First-principles data

Compound  Symmetry  System  Theory  Remark  Result  experiment
Ca4PI5  C2/m  -  MS0  -  volume 36.9 Å^3/atom  -
AgCuV2O4  P-6m2  -  optB86b-vdW  -  density of states within about 0.2 eV of the Fermi energy 0.572 states/eV per atom; spin polarization P close to the Fermi level -2.42 %; maximum local spin moment 0.416 μB  -
Sr2PdZn  R3m  -  DFT (LDA)  doubtful  Fermi velocity averaged over the Fermi surface 5.418 10⁵ m/s  -
InAs  P42/mnm  -  PET-OMAD-S (machine-learned potential)  -  elastic stiffness constant C44 18.02 GPa; Poisson's ratio ν_H in the Hill approximation 0.363; calculated Vickers hardness (empirical relation) 2.223 GPa; v_L (polycrystal) 3.609 km/s; polycrystalline transverse sound velocity 1.671 km/s; Θ_D (elastic) 180.6 K  InAs (F-43m): Poisson's ratio = 0.282 (isotropic average of measured elastic constants), longitudinal speed of sound = 4.2 km/s, transverse speed of sound = 2.35 km/s, Debye temperature = 249 K (bulk value); InAs (sphalerite, F-43m): Vickers hardness = 3.3 GPa
MgNb2O5  Cmcm  lattice fixed to that of MgTi2O5  DFT-r2SCAN  -  calculated band gap 0.21 eV  -
Ca2AuN  R-3m  -  PET-OMat-S (machine-learned potential)  without LO-TO splitting  highest phonon wavenumber at q = 0 (without LO–TO splitting) 392 cm^-1  -
CdInPTe  R3m  -  PBE0  -  calculated E_g^dir 0.980 eV  -
HfZrIn  P4/nmm  -2.4% biaxial strain in the (110) plane  PET-OMat-S (machine-learned potential)  without LO-TO splitting  highest phonon wavenumber at q = 0 (without LO–TO splitting) 198 cm^-1  -
Sr4Br3ClI4  P1  -  rVV10  -  enthalpy of formation -2.26 eV atom⁻¹  -
Mg2Zn3Se5  R3m  -  DFT (LDA)  -  enthalpy of formation -0.83 eV atom⁻¹  -
TaNbV3  Cm  at a pressure of 3 GPa  DFT-HSE06  -  volume 14.9 Å^3/atom  -
BaAlNiGe2  F222  -  DFT-r2SCAN  doubtful: it relaxed to a cell whose proportions differ from the given one's by over 8%  density of states within about 0.4 eV of the Fermi energy 0.427 states/eV per atom; highest Gamma-point phonon wavenumber of the calculated cell 329.8 cm^-1; E_mix (ref. BaAl2Ge2 and BaNi2Ge2, both I4/mmm) 44.42 meV per atom  -